Computed values

| Compound | Space group | System | measured | Theory | Result |
|---|---|---|---|---|---|
| NbTaB | #63 | - | - | r²SCAN+rVV10 | bulk modulus 242 GPa |
| W<sub>2</sub>Si | #70 | (100) facet | - | r²SCAN+rVV10 | surface energy 3.07 J/m² |
| LaScB<sub>2</sub>O<sub>6</sub> | #148 | - | - | HSE06 | magnetic moment 0.00 μB per atom |
| Sc3HfN4 | Cmmm | - | - | r²SCAN | root-mean-square Fermi velocity 8.80 10⁵ m/s; plasma frequency along a 5.23 eV; plasma frequency along b 5.02 eV; plasma frequency along c 5.22 eV |
| CuGaSiSe4 | I-4 | - | - | HSE06 | formation energy -0.58 eV per atom |
| Ru<sub>2</sub>Tc<sub>6</sub>H | #225 | - | - | Meep, on r²SCAN | wire-grid extinction ratio at 193 nm 14.3 dB; wire-grid transmittance at 193 nm 35 % |
| Sn<sub>2</sub>Cd<sub>2</sub>AsP<sub>3</sub> | #5 | temperature: 300, mass of: As, mass: 31.0 | - | Boltzmann equation in the hybrid HSE06, with As's mass set to 31 | mean lattice thermal conductivity at 300 K by the Boltzmann equation in HSE06, with one element's mass changed 16.93 W/(m K); lattice thermal conductivity in its best direction at 300 K by the Boltzmann equation in HSE06, with one element's mass changed 18.08 W/(m K); lattice thermal conductivity in its worst direction at 300 K by the Boltzmann equation in HSE06, with one element's mass changed 15.65 W/(m K); ratio of the best direction's lattice thermal conductivity to the worst's at 300 K by the Boltzmann equation in HSE06, with one element's mass changed 1.16; mean lattice thermal conductivity with one isotope of each element at 300 K by the Boltzmann equation in HSE06, with one element's mass changed 17.67 W/(m K); mean width of the phonons, as a share of their frequency, at 300 K by the Boltzmann equation in HSE06, with one element's mass changed 0.49 % |
| CCTO (Ti<sub>4</sub>Cu<sub>3</sub>CaO<sub>12</sub>) | - | - | ordered moment = 1 μB (perovskite-like, powder, for Cu, neutron diffraction) | r²SCAN | largest atomic moment 0.64 μB; magnetisation 0.00 T; lead of parallel spins over the best other order -6 meV per magnetic atom |
| CaBaF<sub>4</sub> | #36 | - | - | r²SCAN+rVV10 | formation energy -4.19 eV per atom |
| Ta<sub>2</sub>Zn<sub>3</sub>O<sub>8</sub> | #15 | - | - | HSE06, on the structure from r²SCAN | electronic permittivity in HSE06 3.86 |
| TcRe<sub>2</sub> | #166 | - | - | r²SCAN | volume 14.6 Å³ per atom |
| NbNaO<sub>2</sub> | #194 | - | - | DD-r²SCANH with spin-orbit coupling | excess of the least direct gap over the band gap by DD-r2SCANH 0.07 eV |
| InCuLu | #189 | - | - | r²SCAN+rVV10 | density 9.97 g/cm³; energy above competing phases -39 meV/atom; cohesive energy 4.24 eV/atom; states at Fermi level 0.32 per eV per atom |
| La5In2 | Ibam | - | - | r²SCAN+rVV10 | volume 33.0 Å³ per atom |
| Hf2ZrO | Cc | (010) surface | - | r²SCAN | surface energy 2.00 J/m² |
| Pd<sub>3</sub>Mg<sub>2</sub>Sc<sub>3</sub> | #123 | (001) facet | - | r²SCAN | surface energy 1.01 J/m² |
| NbAlO<sub>4</sub> | #13 | - | - | G0W0 with spin-orbit coupling | calculated band gap 5.33 eV |
| MgZnGa2 | P4/mmm | (212) surface | - | r²SCAN | surface energy 0.67 J/m² |
| Ge<sub>3</sub>Sb<sub>4</sub>O<sub>12</sub> | #220 | - | - | Boltzmann equation in the hybrid HSE06 | mean width of the phonons, as a share of their frequency, at 300 K by the Boltzmann equation in HSE06 2.22 % |
| Cd<sub>3</sub>SrO<sub>4</sub> | #65 | gap: HSE06, wavelength: 589, thickness: 500 | - | an independent-particle absorption spectrum (r²SCAN, shifted to HSE06's gap) | calculated height of the onset of absorption above the band gap 0.81 eV; refractive index at 589 nm 2.33; birefringence at 589 nm 0.015 |
| GeSbTe<sub>3</sub> | #160 | - | - | vdW-DF-cx | volume 29.1 Å³ per atom |
| Sc<sub>2</sub>GeCl<sub>2</sub> | #166 | - | - | r²SCAN+D4 | shear modulus 17 GPa; Young's modulus 42 GPa |
| BiO<sub>2</sub> | #15 | - | optical gap = 2.0 eV (at an unstated temperature) | G0W0 with spin-orbit coupling | calculated band gap 2.52 eV |
| AlInPd<sub>2</sub> | #123 | (001) facet | - | r²SCAN | surface energy 1.23 J/m² |